When body-centered cubic Li is calculated with r²SCAN+D3(BJ), the density of states within about 0.4 eV of the Fermi level is 0.444 states/eV per atom, the shear modulus (Hill average) is 4.31 GPa, the Young's modulus (Hill average) is 11.73 GPa, the elastic constant C11 is 15.01 GPa, the elastic constant C12 is 13.56 GPa and the elastic constant C44 is 11.11 GPa. Experimentally, it has a shear modulus of 4.3 GPa (bcc), a Young's modulus of 11.7 GPa (bcc), a C11 of 13.5 GPa (cubic, single crystal, 298 K, adiabatic), a C12 of 11.2 GPa (298 K, EBSD-coupled nanoindentation) and a C44 of 8.8 GPa (298 K, EBSD-coupled nanoindentation).